[perturbation theory (r2SCAN)] BiAl2S4 [P4/nnc, No. 126]: ε_∞ (AMSET input) = 5.9
[r2SCAN] Zn3SeS2 [Cc, No. 9]: r2SCAN phonon thermal conductivity in the a direction at 300 K from Boltzmann transport theory = 18.84 W m⁻¹ K⁻¹, lattice thermal conductivity along the b axis at 300 K (BTE, r2SCAN) = 16.36 W m⁻¹ K⁻¹, c-axis phonon thermal conductivity κ_ph at T = 300 K (Boltzmann transport equation, r²SCAN meta-GGA) = 18.95 W m⁻¹ K⁻¹, Λ at κ_cum/κ_L = 0.5 (r2SCAN phonon BTE, 300 K) = 212.6 nm, mean κ_lat at 300 K with no phonon–isotope scattering (r2SCAN phonon BTE) = 18.80 W m⁻¹ K⁻¹, relative weight of four-phonon processes in the scattering of heat-conducting phonons at 300 K (r2SCAN Boltzmann transport) = 14.9 %
[rev-vdW-DF2] Ho2Hg [Pnma, No. 62]: volume = 26.4 A^3/atom
[r2SCAN] La2Zn3Ge6 [Cmcm, No. 63]: volume = 20.4 A^3/atom; vs lab value: volume = 20.20 Å³/atom (293 K, diffraction)